Simulation summary

With HSE06@PBE, we obtain for monoclinic InGa₅N₆ [Cm, no. 8] a computed width of the largest electronic gap close to E_F of 2.470 eV and a computed gap between the highest occupied and lowest unoccupied levels of 2.470 eV.

With HSE06, we obtain for substitutional barium on the yttrium site in rhombohedral YAlO₃ [R3̄c, no. 167] (doped with 25% barium) a computed width of the largest electronic gap close to E_F of 5.804 eV, a computed gap between the highest occupied and lowest unoccupied levels of 0.000 eV, a net spin magnetic moment per cell of 0.999 Bohr magnetons and a largest local spin magnetic moment μ_spin of 0.265 Bohr magnetons.

Calculations on a neutral sulfur-site vacancy (site 1 of 3) in trigonal Cd₄S₃Se [P3m1, no. 156] (32 atoms per supercell) with HSE03 yield a computed width of the largest electronic gap close to E_F of 1.864 eV and a computed gap between the highest occupied and lowest unoccupied levels of 1.864 eV.

With PBE, we obtain for a neutral gallium-site vacancy in rock salt GaN (32 atoms per supercell) (remark: doubtful: the moment doesn't fit the electron count, so bands are partly filled on this k-mesh) a computed width of the largest electronic gap close to E_F of 0.360 eV and a computed gap between the highest occupied and lowest unoccupied levels of 0.000 eV. When undoped GaN (2H, P63mc) is measured, the band gap is 3.4 eV.

Calculations on a neutral oxygen-site vacancy (site 8 of 8) in monoclinic MgZnO₂ [Cm, no. 8] (32 atoms per supercell) with HSE06@PBE yield a computed width of the largest electronic gap close to E_F of 2.263 eV and a computed gap between the highest occupied and lowest unoccupied levels of 2.263 eV. As measured, Mg0.5Zn0.5O (alloy) has a band gap of 4.5 eV (film).

Calculations on substitutional germanium on the indium site in corundum-type In₂O₃ (1 out of 16) with WC yield a computed width of the largest electronic gap close to E_F of 0.881 eV and a computed gap between the highest occupied and lowest unoccupied levels of 0.000 eV. In the lab, undoped In2O3 (corundum (α), R-3c) shows an optical gap of 3.7 eV.

Calculations on a neutral As-on-P antisite (site 5 of 5) in B6P5As [Cm] (36-atom cell) with HSE06@PBE yield a computed width of the largest electronic gap close to E_F of 1.856 eV and a computed gap between the highest occupied and lowest unoccupied levels of 1.856 eV.

Calculations on substitutional arsenic on the tellurium site in rhombohedral Pb₂STe [R3̄m, no. 166] (doped with 14.3% arsenic) with HSE06 yield a computed width of the largest electronic gap close to E_F of 0.700 eV, a computed gap between the highest occupied and lowest unoccupied levels of 0.000 eV and a largest local spin magnetic moment μ_spin of 0.066 Bohr magnetons.

With mBJ, we obtain for a neutral sulfur-site vacancy in rhombohedral Mg₄SSe₃ [R3m, no. 160] (32 atoms per supercell) a computed width of the largest electronic gap close to E_F of 2.380 eV and a computed gap between the highest occupied and lowest unoccupied levels of 2.380 eV.

Calculations on a neutral sulfur-site vacancy in cubic ZnIn₂S₄ (28 atoms per supercell) with PBE yield a computed width of the largest electronic gap close to E_F of 0.720 eV and a computed gap between the highest occupied and lowest unoccupied levels of 0.720 eV. Experimentally, undoped ZnIn2S4 (spinel, Fd-3m) has a band gap of 2.4 eV (80 K, photoluminescence and resonant Raman).

With HSE06@PBE, we obtain for N substituting for O (site 2 of 4) in ZrSi3O8 [C2] (1 in 16) a computed width of the largest electronic gap close to E_F of 3.108 eV, a computed gap between the highest occupied and lowest unoccupied levels of 2.673 eV, a net spin magnetic moment per cell of 1 Bohr magnetons and a largest local spin magnetic moment μ_spin of 0.282 Bohr magnetons.

Calculations on rhombohedral Cd₅S₃Se₂ [R3m, no. 160] with B3LYP yield a computed width of the largest electronic gap close to E_F of 1.904 eV and a computed gap between the highest occupied and lowest unoccupied levels of 1.904 eV.

Calculations on tetragonal HgZn₂Sn₃P₆ [P4̄m2, no. 115] with HSE03 yield a computed width of the largest electronic gap close to E_F of 0.529 eV and a computed gap between the highest occupied and lowest unoccupied levels of 0.529 eV.

Calculations on InAlPSb [R3m] with mBJ yield a computed width of the largest electronic gap close to E_F of 0.871 eV and a computed gap between the highest occupied and lowest unoccupied levels of 0.871 eV.

With HSE06@PBE, we obtain for cubic Ga₃BAs₄ [P4̄3m, no. 215] a computed width of the largest electronic gap close to E_F of 1.086 eV and a computed gap between the highest occupied and lowest unoccupied levels of 1.086 eV.

With HSE03, we obtain for substitutional gallium on the tin site in inverse spinel Mg₂SnO₄ [Imma, no. 74] (1 out of 4) a computed width of the largest electronic gap close to E_F of 3.519 eV, a computed gap between the highest occupied and lowest unoccupied levels of 0.000 eV, a net spin magnetic moment per cell of 1 Bohr magnetons and a largest local spin magnetic moment μ_spin of 0.302 Bohr magnetons.

With PBEsol, we obtain for monoclinic TaNbO₅ [Pm, no. 6] a computed width of the largest electronic gap close to E_F of 1.774 eV and a computed gap between the highest occupied and lowest unoccupied levels of 1.774 eV.

Calculations on monoclinic Si₂GeN₄ [P2₁/m, no. 11] with PBE0@PBE yield a computed width of the largest electronic gap close to E_F of 5.946 eV and a computed gap between the highest occupied and lowest unoccupied levels of 5.946 eV.

With HSE06@PBE, we obtain for tetragonal CSiO₄ [I4₁md, no. 109] a computed width of the largest electronic gap close to E_F of 7.106 eV and a computed gap between the highest occupied and lowest unoccupied levels of 7.106 eV.

With HSE06, we obtain for Ca substituting for Y in LaYO3 [P3m1] (25% Ca) a computed width of the largest electronic gap close to E_F of 5.114 eV, a computed gap between the highest occupied and lowest unoccupied levels of 0.000 eV, a net spin magnetic moment per cell of 0.998 Bohr magnetons and a largest local spin magnetic moment μ_spin of 0.274 Bohr magnetons.

Calculations on a neutral lithium-site vacancy (6-fold site) in α-Li₃N (32 atoms per supercell) with HSE06 yield a computed width of the largest electronic gap close to E_F of 1.397 eV, a computed gap between the highest occupied and lowest unoccupied levels of 0.000 eV and a largest local spin magnetic moment μ_spin of 0.378 Bohr magnetons. In experiments on undoped Li3N (P6/mmm), the band gap is 2.2 eV (300 K).

With HSE06@PBE, we obtain for β-Ga₂O₃ [C2/m, no. 12] a computed width of the largest electronic gap close to E_F of 4.009 eV and a computed gap between the highest occupied and lowest unoccupied levels of 4.009 eV. Experimentally, Ga2O3 (C2/m) has a band gap of 4.8 eV (β, 298 K).

With r2SCAN, we obtain for neutral scandium on the lanthanum site in rhombohedral La₂ScAlO₆ [R3̄, no. 148] (30 atoms per supercell) a computed width of the largest electronic gap close to E_F of 4.521 eV and a computed gap between the highest occupied and lowest unoccupied levels of 4.521 eV.

With LDA, we obtain for Ga3AlN4 [P3m1] a computed width of the largest electronic gap close to E_F of 2.274 eV and a computed gap between the highest occupied and lowest unoccupied levels of 2.274 eV. Measurements on Al0.25Ga0.75N (alloy) find an optical gap of 4.2 eV (film, nanostructure, 10 K, approximate absorption edge, waveguide layer in GaN quantum dot heterostructure, photoluminescence excitation).

Calculations on a neutral antimony-site vacancy in rhombohedral SbFeO₃ [R3c, no. 161] (30 atoms per supercell) with PBE yield a computed width of the largest electronic gap close to E_F of 0.417 eV and a computed gap between the highest occupied and lowest unoccupied levels of 0.000 eV.

With PBE+D3, we obtain for a neutral Al vacancy (site 2 of 2) in Ga2AlN3 [P3m1] (36-atom cell) a computed width of the largest electronic gap close to E_F of 1.332 eV and a computed gap between the highest occupied and lowest unoccupied levels of 0.000 eV. Experimentally, Ga2AlN3 (alloy, P63mc) has a band gap of 4.09 eV (film, photoluminescence peak).

With PBE, we obtain for neutral phosphorus on the aluminum site (site 2 of 6) in monoclinic Al₆P₄AsSb [Cm, no. 8] (36 atoms per supercell) a computed width of the largest electronic gap close to E_F of 0.563 eV and a computed gap between the highest occupied and lowest unoccupied levels of 0.563 eV.

With HSE06@PBE, we obtain for GeSi2O6 [C2] a computed width of the largest electronic gap close to E_F of 6.492 eV and a computed gap between the highest occupied and lowest unoccupied levels of 6.492 eV.

Calculations on substitutional indium on the zirconium site in monoclinic HfZrS₄ [P2₁/m, no. 11] (1 out of 4) with HSE06 yield a computed width of the largest electronic gap close to E_F of 1.323 eV and a computed gap between the highest occupied and lowest unoccupied levels of 0.000 eV.

With PBEsol, we obtain for a neutral O vacancy (site 1 of 2) in ScBi2FeO6 [R3] (30-atom cell) (remark: not the ground state; doubtful: the moment doesn't fit the electron count, so bands are partly filled on this k-mesh) a computed width of the largest electronic gap close to E_F of 0.349 eV and a computed gap between the highest occupied and lowest unoccupied levels of 0.000 eV.

With PBE, we obtain for alpha-Ga₄GeO₈ a computed width of the largest electronic gap close to E_F of 2.328 eV and a computed gap between the highest occupied and lowest unoccupied levels of 2.328 eV.

With PBE+D3, we obtain for Ge substituting for As in Al2AsSb [P-4m2] (1 in 8) a computed width of the largest electronic gap close to E_F of 0.764 eV and a computed gap between the highest occupied and lowest unoccupied levels of 0.000 eV.